Calculated properties

[BLYP] Mg6AlSn [Amm2, #38]: atomic volume = 23 Å^3/atom
[HSE06] Cr3Si-type Mo3Sn: atomic volume = 16 Å^3/atom
[PBEsol] TiHfCAs [P63mc, #186]: K_0 = 179 GPa
[non-SCC DFTB (tight binding)] SiO2 (silica) [C2, #5], +0.75% axial strain in the [100] direction: strain energy per atom = 0.174 meV per atom, σ (uniaxial, tension positive) = 0.464 GPa
[HISS] Zn4O3S [I-42m, #121], at 12 GPa: computed min. direct gap = 3.361 eV
[HSE06+D3] cubic strontium chloride: lowest zone-center optical phonon frequency (negative if imaginary) = 138.3 1/cm
[r2SCAN+D3(BJ)] Pt3TeS5 [Cm] (remark: without LO-TO splitting): ω_max(Γ) = 361 1/cm
[PBEsol] Ba2TlInSb2 [Cm, #8]: density = 6.309 g/cc, mean distance to the closest neighbouring atom = 3.144 Å, unit-cell edge length a = 23.90 Å, unit cell dimension b = 4.766 Å, c lattice constant = 8.246 Å, β (conventional cell) = 110.2 °
[AM05] wurtzite magnesium sulfide [P63mc, #186]: atomic volume = 23 Å^3/atom [expt.: MgS (Fm-3m): volume 17.61 Å³/atom (diffraction)]
[PBEsol] AlBN2 [Pmn21, #31], +3% isotropic strain within the (100) plane: atomic volume = 8 Å^3/atom
[r²SCAN] LiYS2 [I41/amd, #141]: ΔE_f = -2.1 eV per atom
[PET-OMat-S (machine-learned potential)] KLiO [P4/nmm, #129]: lowest zone-center optical phonon frequency (negative if imaginary) = 119.8 1/cm
[PBEsol] Re3N [P-6m2]: density = 19.66 g/cc, mean distance to the closest neighbouring atom = 2.280 Å, unit-cell edge length a = 2.803 Å, c lattice constant = 7.107 Å, d_avg (Re site to first-shell neighbours) = 2.545 Å [expt.: a = 2.811, c = 7.154 Å]
[HSE06] Ga2GeSe [I-42d, #122], at 2 GPa: ΔV/V_0 = -3.144 %
[PBEsol] KLi2Bi [Pmmn, #59]: atomic volume = 28 Å^3/atom
[MS0] SrCuPb [I41md, #109]: atomic volume = 28 Å^3/atom
[PBEsol] Sr2AlNbO6 [P4/mmm]: lowest zone-center optical phonon frequency (negative if imaginary) = -54.73 1/cm
[r²SCAN] ScIn2GaN4 [C2/m], +3% biaxial strain in the (010) plane (remark: doubtful): ⟨ε_∞⟩ = 9.104, mean long-wavelength refractive index = 3.017
[PET-MAD-S 1.6 (machine-learned potential)] VPdAl2 [P4/mmm, #123]: modulus of rigidity (Hill average) = 69.56 GPa, Young's modulus E in the Hill approximation = 180.4 GPa, single-crystal elastic constant C11 = 226.9 GPa, single-crystal elastic constant C12 = 105.7 GPa, single-crystal elastic constant C13 = 123.4 GPa, single-crystal elastic constant C33 = 178.0 GPa
[r²SCAN] LaSc5O9 [Cm, #8] (remark: doubtful: the cell and its end members may not have kept one structure): ΔH_mix relative to Sc2O3 (C2/m) and La2O3 (C2/m) = 53.81 meV per atom
[PBEsol] Mg2PbSiBi4 [I-4, #82]: ΔE_f = 0.1 eV per atom
[optB86b-vdW] B4P2AsSb [P-4m2, #115]: computed min. direct gap = 0.806 eV
[GLLB-SC] Ga2O3 (gallium(III) oxide) [R-3, #148], constrained to the Al2O3 lattice: computed min. direct gap = 6.756 eV [expt.: unstrained Ga2O3 (β, C2/m): smallest direct gap 4.9 eV (ARPES)]
[PBEsol] CaRhNiSi2 [I-4m2, #119]: K_0 = 124 GPa